Within DFT (r2SCAN), SrBiF7 (C2/c) is found to have a volume of 15.6 Å³/atom. Within r²SCAN+U, Ba3 Bi1 F5 Mn1 (P4/nmm) is found to have a volume of 22.3 Å³/atom. Al1 Gd2 Si2 (Immm) was studied in DFT (r2SCAN), where its volume equals 20.8 Å³/atom. Within DFT (LDA), As3 Mg8 Se7 Zr2 (P-6m2) is found to have a volume of 19.6 Å³/atom. Hg1 Mo1 Te1 (P63/mmc) was studied in r²SCAN+rVV10, where its volume equals 26.6 Å³/atom. NiSb3 (Im-3) was studied in DFT (r2SCAN), where its volume equals 24.2 Å³/atom. Cl1 Cs2 H1 O1 (P21/m) was studied in r²SCAN+rVV10, where its volume equals 27.3 Å³/atom. NaSbSe2 (C2/c) was studied in DFT (r2SCAN), where its volume equals 27.4 Å³/atom. Bi1 K1 S4 Zr1 (Pmma) was studied in r²SCAN+rVV10, where its volume equals 28.6 Å³/atom. Y(OH)Se·2H2O (Amm2) was studied in r²SCAN+rVV10, where its volume equals 10.9 Å³/atom. Within DFT (r2SCAN), Co6 Y1 (I4/mmm) is found to have a volume of 12.9 Å³/atom. KBaLaTeO6 (P21) was studied in DFT (r2SCAN), where its volume equals 15.8 Å³/atom. Ag2 O13 Re4 (I4/mmm) was studied in DFT (r2SCAN), where its volume equals 12.2 Å³/atom. Within DFT (r2SCAN), B2 Ba3 Dy2 O9 (P63/mmc) is found to have a volume of 15.9 Å³/atom. Within DFT (r2SCAN), B1 Ba2 Be1 Lu1 O6 (Cm) is found to have a volume of 13.8 Å³/atom. Within DFT (r2SCAN), V2BeB2 (P4/mbm) is found to have a volume of 8.9 Å³/atom. Cr2 Li1 Na1 S4 (Imma) was studied in DFT (r2SCAN), where its volume equals 16.7 Å³/atom. Within optB86b-vdW, SbCl5·H2O (P1) is found to have a volume of 22.6 Å³/atom. Within DFT (PBE), H2 Mg1 O5 P2 (Fdd2) is found to have a volume of 24.9 Å³/atom. Mn5Co10Sn2Sb3 (C2/m) was studied in DFT (r2SCAN), where its volume equals 13.2 Å³/atom. VOF2 (vanadyl difluoride) (Ima2) was studied in r²SCAN+U+rVV10, where its volume equals 12.8 Å³/atom. Within r²SCAN+rVV10, Br3 F5 Fe4 (P1) is found to have a volume of 18.4 Å³/atom. Within HSE06+D3, WS2 (tungsten disulphide) (P63/mmc) is found to have a volume of 16.8 Å³/atom. In experiments on it, the volume is 17.68 Å³/atom (diffraction). Within DFT (PBE), B2 C2 Y1 (I4/mcm) is found to have a volume of 10.3 Å³/atom.